A Sn-for-Te substitution (SnTe) in ordered Mg0.75Zn0.25Te in P-43m was studied in the study of a defect (r2SCAN+rVV10, against HSE06's band edges), where its formation energy of the defect with the Fermi level at mid-gap, under growth conditions that favour it equals 2.43 eV. Within r²SCAN, Na3ReN3 in P2_1/c is found to have a magnetic moment of 0.00 μB per atom. Within HSE, MgZn3Te4 in P-4m2 is found to have a theoretical band gap of 2.45 eV. In experiments on MgZn3Te4 (alloy, F-43m), the band gap is 2.4 eV (UV-vis-NIR transmittance). Lu3Pd2Ga9 in Immm was studied in r²SCAN, where its theoretical band gap equals 0.00 eV.